According to PBEsol, Al1 Cu2 Ni1 (11-20) (R-3m) (t_film = 7.8 Å) has a surface energy per unit area of 1.59 J m-2.
At the PET-OMAD-S (machine-learned potential) level, Ge1 Si1 Ti1 (C2/c) shows an E_f of -0.58 eV atom⁻¹.
At the PBEsol level, a neutral Ni-on-Ti antisite defect (Ni_Ti) in Be1 Ni2 Ti1 (P4/mmm) (32-atom cell, chemical potentials of the pure elements) shows an E_form of -0.39 eV.
According to PBE+D3(BJ), Bi1 Sb1 Se1 Te2 (C2/m) has a V/N of 30.7 A^3/atom.
According to PBEsol, Al2 As3 In3 P2 (11-20) (R3m) (t_film = 4.1 Å) has an ionization potential of 5.46 eV.
According to SCAN, a Ga atom occupying a Cd lattice site (Ga_Cd) in spinel cadmium dichromium tetraoxide (Fd-3m) (substituted fraction x = 1/4) (remark: doubtful: the moment doesn't fit the electron count, so bands are partly filled on this k-mesh) has a total spin magnetic moment of the cell of 24.55 μ_B and a highest spin magnetic moment among all atomic sites of 2.928 μ_B.
According to HSE06@PBE, Ge1 Mg2 O6 Si1 (R3) has a theoretical bandgap energy of 6.21 eV.
At the PBE0@PBE level, a free-standing 2D crystal of Mo1 O6 W1 (Pm) (N = 2 layers) shows a theoretical lowest direct bandgap of 3.987 eV.
According to PBEsol, Pd1 S1 Se1 (Pca2_1) has a V/N of 19.8 A^3/atom.
At the PW91 level, a neutral C vacancy (site 5 of 5) in SnSi4C5 (R3m) (30-atom cell) shows a theoretical largest spacing between adjacent energy levels near the Fermi level of 1.285 eV and a theoretical electronic gap between occupied and empty levels of 0.000 eV.
According to AM05, t-hafnium(IV) oxide (100) (t_film = 5.4 Å) has an E_vac − E_CBM of 1.77 eV. Experiment gives HfO2 (phase not stated) an electron affinity of 2.7 eV.
At the PBE+D3(BJ) level, the neutral Se vacancy (V_Se) (site 1 of 2) in In4 S1 Se2 Te1 (P3m1) (supercell of 32 atoms) shows a theoretical largest spacing between adjacent energy levels near the Fermi level of 0.299 eV and a theoretical electronic gap between occupied and empty levels of 0.299 eV.
According to LAK, hexagonal diamond elemental silicon has a V/N of 20.4 A^3/atom. In experiments on Si (Fd-3m), the volume is 20.02 Å³/atom (300 K, diffraction).
According to PBEsol, a (110)-oriented film of Cd1 Pb1 Pt1 (roughly 9 Å in thickness, outermost Cd sites occupied by Ag) has an average nearest-neighbor distance of 2.735 angstrom, an out-of-plane distance between the outermost atoms of 7.076 angstrom and a distance from a substituted site to the nearest host atom in the film of 2.754 angstrom.
At the PBEsol level, PbMg5S2Se4 (Cm) shows an E_f of -1.09 eV atom⁻¹.
At the Stillinger-Weber (force field) level, a free-standing 2D crystal of Mo2 S2 Se1 Te1 shows a ΔE_mix vs. isostructural 2D Mo2S3Te and 2D Mo2Se3Te of -4.201 meV per atom.
At the LAK level, the (110) surface of zinc-blende SiGe (F-43m) (3.9 Å film, hydrogen-capped) shows an ionization potential of 5.24 eV.
According to MACE-MPA-0 (machine-learned potential), MnP-type platinum monogermanide has a V/N of 16.8 A^3/atom. Experimentally, it has a volume of 16.14 Å³/atom (diffraction).
According to PBEsol, Ge1 Pt2 Si1 (100) (Pmn2_1) (t_film = 7.3 Å) has a surface energy per unit area of 1.52 J m-2.
According to PBE, Ge1 Li2 O6 Si1 Zn1 (P2) has a V/N of 13.7 A^3/atom.
At the vdW-DF-C09 level, tetragonal tungsten silicide (I4/mmm) shows a theoretical bandgap energy of 0.00 eV. As measured, WSi2 (hexagonal, P6222) has a band gap of 0.4 eV (film, thermal gap from intrinsic region above 800 K, metastable phase, sheet resistivity vs temperature).
At the PBEsol level, Ag2 Gd1 Li1 (P4/mmm) shows a DOS within ~0.4 eV of EF of 1.041 states/eV per atom, a spin polarisation in the vicinity of the Fermi level of -40.52 % and a highest spin magnetic moment among all atomic sites of 6.905 μ_B.
At the PBEsol level, a Hf atom occupying a Zr lattice site (Hf_Zr) in B4 Ta1 Zr1 (P6/mmm) (substituted fraction x = 1/4) shows a DOS within ~0.4 eV of EF of 0.229 states/eV per atom.
According to r²SCAN, a Sb atom occupying a Ru lattice site (Sb_Ru) in 4H-barium ruthenium trioxide (P6_3/mmc) (substituted fraction x = 1/8) has a DOS within ~0.4 eV of EF of 0.517 states/eV per atom.
At the PW91 level, the (100) surface of TiNbSi2 (Immm) (7.1 Å film) shows a DOS within ~0.2 eV of EF of 0.660 states/eV per atom.
At the PBEsol level, Al1 Cu3 (P2_1/m) shows a shortest interatomic distance of 2.475 angstrom.
According to PBEsol, a free-standing 2D crystal of Hf2 S6 Zr1 has an average nearest-neighbor distance of 2.532 angstrom, an out-of-plane distance between the outermost atoms of 2.893 angstrom, an a-axis lattice constant of 6.251 angstrom and an average distance between S and its 3 nearest neighbours of 2.537 angstrom.
At the LDA level, Cs2Ge2Cl3Br3 (Cm) shows a mean shortest distance from Cl to any other atom of 2.449 angstrom.
According to PBE, a Sn atom occupying a Ge lattice site (Sn_Ge) in vacancy-ordered double perovskite caesium hexachlorogermanate (substituted fraction x = 1/4) has an a-axis lattice constant of 10.62 angstrom, an average distance from the dopant site to its 6 nearest neighbors of 2.478 angstrom and a relative change in mean atomic volume of 1.135 %.
According to WC, a neutral Fe-on-Bi antisite defect (Fe_Bi) (site 1 of 2) in Bi2 Fe1 La1 O6 (R3) (supercell of 30 atoms) has a total spin magnetic moment of the cell of 20 μ_B and a highest spin magnetic moment among all atomic sites of 3.980 μ_B.
According to PBEsol, rhombohedral tetraaluminium tricarbide (11-20) (R-3m) (t_film = 5.0 Å) has an E_vac − E_CBM of 4.46 eV.
According to PBEsol, SnPb5Cd2Se2Te6 (Fmmm) has an E_f of -0.35 eV atom⁻¹.